Simulation summary

crystal  symmetry  system  theory  remark  result  experiment
PbHg2Se2Te  Immm, No. 71  -  r2SCAN  -  calculated band gap E_g 0.0 eV  -
WNiAl  Cmmm  -  SevenNet-l3i5 (machine-learned potential)  doubtful: it relaxed to a cell whose proportions differ from the given one's by over 8%  G_H 60.37 GPa; E_Hill 163.6 GPa; Poisson's ratio ν_H in the Hill approximation 0.355; longitudinal wave speed c_L in a polycrystal 4.961 km/s; polycrystalline shear wave velocity 2.353 km/s; θ_D from elastic constants 329.5 K  -
YSe  Fm-3m  on the lattice of YPo  r²SCAN+SOC  -  near-Fermi-level density of states (DOS, window half-width ≈ 0.2 eV) 0.770 states/eV per atom; average v_F 6.011 10⁵ m/s  -
titanium niobium chromium nitride Ti2Nb2CrN5  R-3m, No. 166  ordered R-3m structure with 43% unlike-atom pairs  r2SCAN  doubtful  ΔE_f -1.4 eV atom⁻¹  -
MnReIr8 intermetallic  P4/m, No. 83  spin-parallel state  BLYP  -  net magnetic moment μ 0.3 μ_B/atom  -
LaBi intermetallic  P4/mmm, No. 123  under 4.5 GPa  PET-OMAD-S (machine-learned potential)  -  V/N 29 Å³ per atom  -
hafnium vanadium molybdenum germanide HfV3Mo2Ge4  Amm2, No. 38  -  r2SCAN  -  ΔE_f -0.3 eV atom⁻¹  -
Rb2Al2PbSn intermetallic  P4mm, No. 99  -  r2SCAN  -  V/N 33 Å³ per atom  -
ordered La4YSbSe0.5S1.5  C2/m, No. 12  -  HISS  -  calculated band gap E_g 0.0 eV  -
SnTaS2Te2  P3m1, No. 156  -  vdW-DF2  -  calculated band gap E_g 0.0 eV  -
Ba4As2O  I4mm  -  PBEsol  -  stiffness matrix element C33 68.05 GPa; stiffness matrix element C44 12.51 GPa; Poisson's ratio ν_H in the Hill approximation 0.310; longitudinal wave speed c_L in a polycrystal 3.455 km/s; polycrystalline shear wave velocity 1.813 km/s; θ_D from elastic constants 190.7 K  -
C20H16Br2  P-1, No. 2  (001)-plane biaxial strain: -1.6%  HSE06+D3  -  V/N 10 Å³ per atom  unstrained C20H16Br2 (P-1): volume = 10.60 Å³/atom (133 K, diffraction)